Computed values

PBEsol predicts that TiSiC₂ (R3m, #160) (+1% uniaxial strain along [0001]) has a calculated smallest direct gap of 1.330 eV.
HSE06+D3 predicts that N (P63/mmc) (+4.5% uniaxial strain along [11-20], other dimensions held) has a calculated smallest direct gap of 9.358 eV, an energy relative to the unstrained cell of -0.651 meV/atom and a uniaxial stress, positive in tension of 0.214 GPa. As measured, N2 (Pa-3) has an optical gap of 8.5 eV (film, 6 K, VUV absorption).
evGW0@r2SCAN gives In₃Al₂As₅ (R3m, #160) a calculated smallest direct gap of 1.100 eV.
HSE06 gives La₂Hf₂O₇ (C2/m, #12) a calculated smallest direct gap of 5.825 eV.